First-principles data

At the r2SCAN level, SnGe4Se4Te (R3m) shows a unit-cell parameter a of 4.029 Å, a unit-cell parameter c of 54.38 Å, a density of 5.557 g/cm³, an average nearest-neighbor distance of 2.707 Å, a smallest first-neighbour distance of selenium of 2.657 Å and a maximum distance from Se to its first-shell neighbors of 3.172 Å.

According to PBEsol, TeS (P1) (-3% biaxial strain in the (001) plane) has a unit-cell parameter a of 3.944 Å, a b of 4.051 Å, a unit-cell parameter c of 10.70 Å, a density of 5.282 g/cm³, an average nearest-neighbor distance of 2.399 Å and a smallest first-neighbour distance of tellurium of 2.529 Å.

According to r2SCAN, cubic sodium strontium aluminum hydride (NaSrAlH6) (F-43m, cubic) has a unit-cell parameter a of 7.391 Å, a density of 2.363 g/cm³ and an average nearest-neighbor distance of 1.929 Å.

According to r2SCAN, Ga2PAs (Pmc21) has a unit-cell parameter a of 3.918 Å, a b of 6.783 Å, a unit-cell parameter c of 6.458 Å, a density of 4.748 g/cm³ and an average nearest-neighbor distance of 2.383 Å.

At the r2SCAN level, rhombohedral CaGeIn4S8 (R3m, rhombohedral) shows a unit-cell parameter a of 7.876 Å, a unit-cell parameter c of 18.90 Å, a density of 4.064 g/cm³ and an average nearest-neighbor distance of 2.553 Å.

According to r2SCAN, monoclinic BaHfAs2O8 (C2/m, monoclinic) (P = 4 GPa) has a unit-cell parameter a of 8.158 Å, a b of 5.543 Å, a unit-cell parameter c of 7.797 Å, a density of 5.620 g/cm³, an average nearest-neighbor distance of 1.792 Å and a maximum distance from O to its first-shell neighbors of 1.696 Å.

According to r2SCAN, tetragonal Sr-Hg-In compound SrHg2In2 (I4/mmm, tetragonal) has a unit-cell parameter a of 4.588 Å, a unit-cell parameter c of 12.90 Å, a density of 8.784 g/cm³ and an average nearest-neighbor distance of 2.994 Å.

According to HSE06, ZnGaAlS2O2 (C2) (+1% biaxial strain in the (001) plane) has a unit-cell parameter a of 6.836 Å, a b of 9.395 Å, a unit-cell parameter c of 4.888 Å, a density of 3.637 g/cm³, an average nearest-neighbor distance of 1.971 Å and a smallest first-neighbour distance of aluminum of 1.780 Å.

At the r2SCAN level, CsCdBi (P4/nmm) shows a unit-cell parameter a of 5.093 Å, a unit-cell parameter c of 9.099 Å, a density of 6.393 g/cm³, an average nearest-neighbor distance of 3.331 Å, a smallest first-neighbour distance of cadmium of 3.068 Å and a maximum distance from Cd to its first-shell neighbors of 3.068 Å.

According to r2SCAN, AlSn3Cu2 (Fmm2) (-3.6% uniaxial strain along [010]) has a unit-cell parameter a of 5.436 Å, a b of 8.919 Å, a unit-cell parameter c of 9.360 Å, a density of 7.468 g/cm³, an average nearest-neighbor distance of 2.734 Å and a smallest first-neighbour distance of tin of 2.761 Å.

At the HSE06+D3 level, trigonal hafnium tin sulfide (HfSnS4) (P3m1, trigonal) (under uniaxial strain of +1.5% in the [1-100] direction) shows a unit-cell parameter a of 3.671 Å, a unit-cell parameter c of 12.13 Å, a density of 5.037 g/cm³, an average nearest-neighbor distance of 2.543 Å, a smallest first-neighbour distance of sulfur of 2.536 Å and a maximum distance from S to its first-shell neighbors of 2.574 Å.

At the r2SCAN level, SrRu2O6 (P-31m) (-4.5% biaxial strain in the (0001) plane) shows a unit-cell parameter a of 5.021 Å, a unit-cell parameter c of 5.465 Å, a density of 5.368 g/cm³, an average nearest-neighbor distance of 1.979 Å, a smallest first-neighbour distance of oxygen of 1.914 Å and a maximum distance from O to its first-shell neighbors of 1.914 Å. Experiment gives unstrained SrRu2O6 (P-31m) a = 5.204, c = 5.234 Å (295 K, X-ray powder diffraction).

At the r²SCAN+D3(BJ) level, orthorhombic Sc2S2BrI (Pmm2, orthorhombic) shows a unit-cell parameter a of 3.826 Å, a b of 5.076 Å, a unit-cell parameter c of 8.476 Å, a density of 3.640 g/cm³ and an average nearest-neighbor distance of 2.625 Å.

At the PBEsol level, orthorhombic Fe-Pb compound FePb2 (Fmmm, orthorhombic) shows a unit-cell parameter a of 5.453 Å, a b of 9.611 Å, a unit-cell parameter c of 9.660 Å, a density of 12.34 g/cm³ and an average nearest-neighbor distance of 2.836 Å.

According to HSE06, orthorhombic Sr4Au4As3P (Imm2, orthorhombic) has a unit-cell parameter a of 6.161 Å, a b of 13.03 Å, a unit-cell parameter c of 7.833 Å, a density of 7.362 g/cm³, an average nearest-neighbor distance of 2.690 Å and a smallest first-neighbour distance of arsenic of 2.492 Å.

At the PBEsol level, monoclinic Hf-Nb compound HfNb4 (C2/m, monoclinic) shows a unit-cell parameter a of 13.78 Å, a b of 4.604 Å, a unit-cell parameter c of 2.898 Å, a density of 10.04 g/cm³, an average nearest-neighbor distance of 2.820 Å and a conventional unit cell angle β of 98.07 degrees.

According to HSE06, tetragonal potassium calcium antimonide (KCaSb) (P4/nmm, tetragonal) has a unit-cell parameter a of 5.335 Å, a unit-cell parameter c of 8.297 Å, a density of 2.826 g/cm³ and an average nearest-neighbor distance of 3.290 Å.

At the r2SCAN level, trigonal InAl3N2As2 (P3m1, trigonal) shows a unit-cell parameter a of 3.662 Å, a unit-cell parameter c of 12.07 Å, a density of 4.424 g/cm³, an average nearest-neighbor distance of 2.163 Å, a smallest first-neighbour distance of nitrogen of 1.878 Å and a maximum distance from N to its first-shell neighbors of 2.180 Å.

According to r2SCAN, tetragonal Si3Ge2Sn (I-4m2, tetragonal) (P = 2 GPa) has a unit-cell parameter a of 3.984 Å, a unit-cell parameter c of 17.03 Å, a density of 4.279 g/cm³, an average nearest-neighbor distance of 2.417 Å, a smallest first-neighbour distance of germanium of 2.398 Å and a maximum distance from Ge to its first-shell neighbors of 2.569 Å.

At the r2SCAN level, orthorhombic bismuth niobium oxide (BiNbO4) (Cmc21, orthorhombic) (biaxially strained by -1% in the (001) plane) shows a unit-cell parameter a of 3.876 Å, a b of 14.95 Å, a unit-cell parameter c of 5.691 Å, a density of 7.370 g/cm³, an average nearest-neighbor distance of 2.010 Å and a smallest first-neighbour distance of bismuth of 2.269 Å. As measured, unstrained BiNbO4 (phase not stated) has a density of 7.297 g/cm³ (from XRD lattice parameters).

According to PBEsol, tetragonal BiSeO (I4/mmm, tetragonal) (under uniaxial strain of -1% in the [001] direction) has a unit-cell parameter a of 3.984 Å, a unit-cell parameter c of 15.23 Å, a density of 8.354 g/cm³, an average nearest-neighbor distance of 2.353 Å, a smallest first-neighbour distance of selenium of 2.350 Å and a maximum distance from Se to its first-shell neighbors of 2.350 Å.

At the r2SCAN level, PtAu3 (P4/mmm) shows a unit-cell parameter a of 2.902 Å, a unit-cell parameter c of 8.028 Å, a density of 19.30 g/cm³, an average nearest-neighbor distance of 2.852 Å and a mean bond length at the Au site for 12-fold coordination of 2.889 Å.

According to r2SCAN, tetragonal tin silicide (SnSi2) (I-4m2, tetragonal) has a unit-cell parameter a of 4.105 Å, a unit-cell parameter c of 17.53 Å, a density of 3.932 g/cm³, an average nearest-neighbor distance of 2.493 Å, a smallest first-neighbour distance of silicon of 2.419 Å and a maximum distance from Si to its first-shell neighbors of 2.578 Å.

At the r2SCAN level, rhombohedral magnesium aluminum gallium oxide (Mg2AlGa3O8) (R-3m, rhombohedral) shows a unit-cell parameter a of 5.870 Å, a unit-cell parameter c of 14.26 Å, a density of 4.833 g/cm³ and an average nearest-neighbor distance of 1.948 Å.

According to HSE06, triclinic BaAg2GeSSe3 (P1, triclinic) has a unit-cell parameter a of 6.496 Å, a b of 6.552 Å, a unit-cell parameter c of 6.557 Å, a density of 5.438 g/cm³, an average nearest-neighbor distance of 2.498 Å and a smallest first-neighbour distance of sulfur of 2.221 Å.

According to r2SCAN, tetragonal niobium phosphide (NbP) (I41md, tetragonal) has a unit-cell parameter a of 3.337 Å, a unit-cell parameter c of 11.44 Å, a density of 6.459 g/cm³, an average nearest-neighbor distance of 2.538 Å and a mean bond length at the P site for 6-fold coordination of 2.541 Å. As measured, it has a = 3.334, c = 11.373 Å (single crystal, single-crystal X-ray diffraction) and a density of 6.54 g/cm³ (β, X-ray).

According to r²SCAN+D3(BJ), trigonal Pt2Se3Te (P3m1, trigonal) (under uniaxial strain of -2% in the [1-100] direction) has a unit-cell parameter a of 3.768 Å, a unit-cell parameter c of 10.47 Å, a density of 9.617 g/cm³, an average nearest-neighbor distance of 2.543 Å, a smallest first-neighbour distance of selenium of 2.517 Å and a maximum distance from Se to its first-shell neighbors of 2.558 Å.

At the r2SCAN level, rhombohedral barium vanadium oxide (Ba3V2O8) (R-3m, rhombohedral) (biaxially strained by -1.5% in the (0001) plane) shows a unit-cell parameter a of 5.703 Å, a unit-cell parameter c of 21.57 Å, a density of 5.263 g/cm³, an average nearest-neighbor distance of 1.931 Å, a smallest first-neighbour distance of oxygen of 1.701 Å and a maximum distance from O to its first-shell neighbors of 1.711 Å. As measured, unstrained Ba3V2O8 (hexagonal, R-3m) has a density of 5.14 g/cm³ (298 K). As measured, unstrained Ba3V2O8 (R-3m) has a = 5.773, c = 21.339 Å (diffraction).

At the r2SCAN level, tetragonal Pt-Ni-Hg compound Pt4NiHg (P4/mmm, tetragonal) shows a unit-cell parameter a of 2.819 Å, a unit-cell parameter c of 11.54 Å, a density of 18.83 g/cm³, an average nearest-neighbor distance of 2.704 Å and a mean bond length at the Hg site for 12-fold coordination of 2.883 Å.

According to r2SCAN, cubic aluminum indium phosphide (AlIn3P4) (P-43m, cubic) (under uniaxial strain of -1% in the [111] direction) has a unit-cell parameter a of 5.783 Å, a density of 4.253 g/cm³, an average nearest-neighbor distance of 2.444 Å, a smallest first-neighbour distance of indium of 2.538 Å, a maximum distance from In to its first-shell neighbors of 2.547 Å and an average lateral strain of 0.228 %.

At the r2SCAN level, Mg2CaBN3 (P63/mmc) (-1.5% biaxial strain in the (0001) plane) shows a unit-cell parameter a of 3.784 Å, a unit-cell parameter c of 15.77 Å, a density of 2.404 g/cm³, an average nearest-neighbor distance of 1.758 Å, a smallest first-neighbour distance of magnesium of 2.029 Å and a maximum distance from Mg to its first-shell neighbors of 2.257 Å.

At the r2SCAN level, Mg2Cd4TeSSe4 (C2/m) (-1.5% biaxial strain in the (001) plane) shows a unit-cell parameter a of 6.838 Å, a b of 11.84 Å, a unit-cell parameter c of 6.978 Å, a density of 6.054 g/cm³, an average nearest-neighbor distance of 2.736 Å and a smallest first-neighbour distance of selenium of 2.734 Å.